First-principles data

| Crystal | Space group | System | Theory | Remark | Result | experimental value |
|---|---|---|---|---|---|---|
| CsRb2Au3Sb2 | No. 166 | - | WC | - | second-order elastic constant C13 14.49 GPa; second-order elastic constant C33 40.80 GPa; second-order elastic constant C44 10.96 GPa; isotropic Poisson ratio (VRH) 0.296; longitudinal wave velocity of the polycrystalline aggregate 2.114 km s⁻¹; polycrystalline transverse sound velocity 1.138 km s⁻¹ | - |
| Cr3WB4 | No. 7 | (001)-plane biaxial strain: -1.2% | PET-OMAD-S (machine-learned potential) | - | strain-induced change in total energy 4.772 meV atom⁻¹; average in-plane stress (σxx + σyy)/2 (tensile > 0) -7.367 GPa | - |
| TiPt2Al | No. 123 | lattice parameters set to TiCu2Al values | MACE-MPA-0 (machine-learned potential) | - | bulk elastic modulus 345 GPa | - |
| Cd2Hg3S3Se2 | No. 166 | - | vdW-DF | - | electronic density of states near the Fermi level (within about 0.2 eV) 0.344 states/eV per atom | - |
| Nb4Mo3Ni2 | P-3m1 | -0.75% uniaxial strain along [1-100] | DFT (r2SCAN) | - | electronic density of states near the Fermi level (within about 0.2 eV) 1.040 states/eV per atom; strain-induced change in total energy 0.408 meV atom⁻¹; uniaxial stress (+ tensile, − compressive) -1.272 GPa | - |
| hafnium dioxide | No. 60 | uniaxial strain ε = -1.5% along [001] | MS-PBEl | - | calculated energy band gap 5.0 eV | unstrained HfO2 (amorphous): band gap = 5.7 eV (electron energy loss spectroscopy) |
| CsInAs | No. 12 | - | DFT-PBEsol | doubtful | mean electronic dielectric constant ε∞ 9.903; n_avg (long-wavelength limit, mean over directions) 3.147 | - |
| palladium monosilicide | No. 221 | - | SCAN+rVV10 | - | V/N 14 Å^3/atom | PdSi (Pnma): volume = 14.65 Å³/atom (diffraction) |
| IrTeF | No. 156 | - | SCAN+rVV10 | - | formation energy -0.7 eV atom⁻¹ | - |
| LaRuC2 | No. 38 | - | MS1 | - | electronic density of states near the Fermi level (within about 0.2 eV) 0.420 states/eV per atom; Fermi velocity averaged over the Fermi surface 3.789 10⁵ m/s | - |
| Nb2TiSiC4 | P3m1 | - | HSEsol+SOC | - | V/N 13 Å^3/atom | - |
| La3Y2LuO9 | P3m1 | -2.25% biaxial strain in the (10-10) plane | hybrid DFT (HSE06) | - | calculated energy band gap 4.9 eV | - |
| Ti5Au | No. 123 | - | DFT-PBEsol | - | bulk elastic modulus 128 GPa | - |
| Ru3Ir2Co5 | P3m1 | - | PET-OMat-S (machine-learned potential) | - | min. optical phonon freq. at Γ (imag. as negative) 40.15 1/cm | - |
| C5H3At2N | No. 42 | - | rVV10 | - | formation energy 0.1 eV atom⁻¹ | - |
| C16H8Br8GaS4Se8 | C2/c | +1% uniaxial strain along [001] | rVV10 | - | V/N 19 Å^3/atom | unstrained C16H8Br8GaS4Se8 (C2/c): volume = 19.03 Å³/atom (293 K, diffraction) |
| Hf3Pt | No. 63 | - | DFT (r2SCAN) | - | θD from elastic constants 181.8 K | - |
| CsRb2RhO4 | No. 119 | - | SevenNet-0 (machine-learned potential) | - | min. optical phonon freq. at Γ (imag. as negative) -50.33 1/cm | - |
| Ba2LaRuO6 | No. 2 | - | vdW-DF-cx | - | maximum local spin moment 1.871 Bohr magnetons | ordered moment = 1.96 μB (powder, for Ru, neutron diffraction) |
| Hg4Se3S | Cc | - | HSE12 | - | calculated energy band gap 2.2 eV | - |
| GaB5N4P2 | No. 187 | - | rVV10 | doubtful | electron band mass 0.36 m0 | - |
| Zr4Ag3Pt5Sn4 | No. 215 | - | DFT (r2SCAN) | - | V/N 19 Å^3/atom | - |
| C13H12N2O2 | No. 2 | (001)-plane biaxial strain: +0.8% | HSE06+D3 | doubtful: a label or description may not fit the structure that was computed | maximum first-shell bond length around carbon 1.516 Å | - |
| Y6P3As2Bi | No. 12 | lattice parameters set to La6P3As2Bi values | hybrid DFT (HSE06) | - | calculated energy band gap 0.0 eV | - |